First-principles data

crystal; space group; system; method; result; expt.
triclinic zinc gallium sulfide (ZnGa₂S₄); #1; -; PBE0; calculated VBM–CBM gap 3.56 eV; -
FeCoPd2; Fm-3m; -; DFT-PBEsol; "lattice parameter along the a axis 5.958 Å; crystal density 10.29 g/cm3; avg. NN distance rNN 2.580 Å"; -
BiTeI; -; sheet; DFT-PBEsol; calculated VBM–CBM gap 1.50 eV; -
ordered Ge₀.₅Sn₀.₅S₂; -; atomically thin sheet; DFT-r2SCAN; conduction band minimum below the vacuum level 5.48 eV; -
orthorhombic CdMnTe₂; #65; +2% biaxial strain in the (100) plane, other dimensions held; DFT-PBEsol; calculated VBM–CBM gap 0.00 eV; unstrained CdMnTe2 (alloy, F-43m): band gap = 2.2 eV (293 K, optical absorption edge)
Ce; Fm-3m; started as fcc; DFT (LDA); average volume per atom 22.9 Å^3/atom; Ce (P63/mmc): volume = 34.38 Å³/atom (diffraction)
trigonal Na₂CuClBr₂; #156; -; DFT-PBE; hole effective mass (harmonic mean over directions) 2.245 m₀; -
PbSb2O6-type calcium metaantimonate; #162; +2.4% biaxial strain in the (10-10) plane; DFT (LDA); hole effective mass (harmonic mean over directions) 3.445 m₀; -
beta1-Cu3Al; Fm-3m; -; EAM (force field); average volume per atom 11.3 Å^3/atom; -
trigonal ordered In₀.₅Al₀.₂₅Ga₀.₂₅N; #156; +1.6% uniaxial strain along [11-20]; GFN1-xTB (tight binding); average volume per atom 15.0 Å^3/atom; -
KLiAu2; P4/mmm; at 2 GPa; DFT-PBEsol; average volume per atom 19.0 Å^3/atom; -
trigonal trimagnesium diphosphide (Mg₃P₂); #164; -; DFT-PBEsol; incompressibility 64 GPa; -